| Crystal | Space group | Case | Functional | Remark | Theoretical band gap [eV] | experiment |
|---|---|---|---|---|---|---|
| Na₂MgGeO₄ | #12 | -1.5% biaxial strain in the (001) plane | DFT (PBE) | - | 2.94 | - |
| SnPtSe₄ | - | free-standing 2D crystal, on the lattice of SnPtS4 | rSCAN | - | 0.74 | - |
| WMoSe₂Te₂ | #187 | +2.25% uniaxial strain along [1-100] | revPBE | - | 0.53 | - |
| hexagonal H₂CdO₂ | - | +0.5% biaxial strain in the (0001) plane | HSE06@PBE | - | 3.28 | H2CdO2 (P-3m1): band gap = 4.45 eV (nanostructure, 40 nm, optical absorption) |
| CoFeNi₂ | #99 | - | DFT (PBE) | - | 0.00 | - |
| CdZnSeTe | #156 | - | r2SCAN meta-GGA | - | 0.53 | - |
| MoWSSe₃ | #156 | -1.5% uniaxial strain along [0001] | GW (G0W0@PBE) | doubtful | 1.23 | - |
| wurtzite MgTe | - | - | RPBE | - | 2.44 | band gap = 3.49 eV (β, wurtzite, direct) |
| Ag₂Cu₂TeO₆ | #12 | on the lattice of Na2Cu2TeO6 | PBE0 | - | 2.59 | - |
| TaVNb₂O₁₀ | #8 | at 10 GPa | r2SCAN meta-GGA | - | 1.83 | - |
| 4H-SiC | P63mc | -1% uniaxial strain along [11-20] | DFT (PBEsol) | - | 2.00 | unstrained SiC (4H polytype, P63mc): band gap = 3.26 eV |
| SnSi₆Ge₇ | #146 | - | DFT (PBEsol) | - | 0.52 | - |
| CsCr2P2 | I4/mmm | - | r2SCAN meta-GGA | - | 0.00 | - |
| Ru₄GeSi₃ | #146 | +4.5% uniaxial strain along [0001] | PBEsol0 | doubtful: the k-points may have missed a band edge, or a crossing of bands | 1.20 | - |
| ScInN₂ | #123 | - | GW (G0W0@PBE) | - | 1.36 | - |
| NbIr₃ | #221 | at 7.5 GPa | r2SCAN meta-GGA | - | 0.00 | - |